Calculated properties

Q: What does DFT-HSE06 give for AgTmS2 in R-3m (remark: doubtful: the cells may be in different spin or electronic states, so their differences needn't come from the stated change)?
A: The net magnetic moment μ is 0.49 Bohr magnetons per atom.

Q: What does DFT-HSE06 give for RbCr5S8 in C2/m (+1.5% equibiaxial strain in (001))?
A: The net magnetic moment μ is 1.07 Bohr magnetons per atom.

Task: estimate the DFT-PBEsol result for PuGe in Pnma (+1.5% biaxial strain in the (100) plane).
Answer: net magnetic moment μ 2.91 Bohr magnetons per atom

Task: estimate the BEEF-vdW result for Co3Ni3Sn2 in R3m.
Answer: net magnetic moment μ 0.55 Bohr magnetons per atom

Task: estimate the r2SCAN+SOC result for Er2NO in R-3m (remark: not the ground state).
Answer: net magnetic moment μ 1.37 Bohr magnetons per atom

Q: What does DFT-PBEsol give for VPt3 in Pm-3m (remark: doubtful)?
A: The net magnetic moment μ is 0.31 Bohr magnetons per atom.
Experimentally, VPt3 (Pm-3m) has a saturation moment per atom of 0.025 μB (4.2 K, high-field magnetization to 150 kOe).

Task: estimate the DFT-HSE06 result for Co2Nb3Ge4 in C2/m (on the lattice of Co2Hf3Ge4).
Answer: net magnetic moment μ 0.25 Bohr magnetons per atom

Q: What does PBEsol+U give for Cd4MnSe4Te in I-4?
A: The net magnetic moment μ is 0.50 Bohr magnetons per atom.

Q: What does TM give for USiS in P4/nmm (+2.4% biaxial strain in the (001) plane, other dimensions held)?
A: The net magnetic moment μ is 0.62 Bohr magnetons per atom.

Q: What does DFT-PBEsol give for Co2In in P63/mmc?
A: The net magnetic moment μ is 0.74 Bohr magnetons per atom.

Task: estimate the DFT-r2SCAN result for TaIrNi2 in P4/mmm (in the unit cell of TaCoNi2).
Answer: net magnetic moment μ 0.00 Bohr magnetons per atom

Task: estimate the DFT-PBEsol result for MnAl2Ga in P63/mmc (spins parallel).
Answer: net magnetic moment μ 0.28 Bohr magnetons per atom

Task: estimate the optPBE-vdW result for Co2PdPtFe8 in C2/m.
Answer: net magnetic moment μ 2.04 Bohr magnetons per atom

Q: What does DFT-r2SCAN give for PuIn3 in Pm-3m?
A: The net magnetic moment μ is 0.00 Bohr magnetons per atom.

Task: estimate the DFT-r2SCAN result for Co5Cu3 in R-3m.
Answer: net magnetic moment μ 1.14 Bohr magnetons per atom

Task: estimate the DFT-r2SCAN result for Fe3Co3Pd4 in P3m1.
Answer: net magnetic moment μ 1.58 Bohr magnetons per atom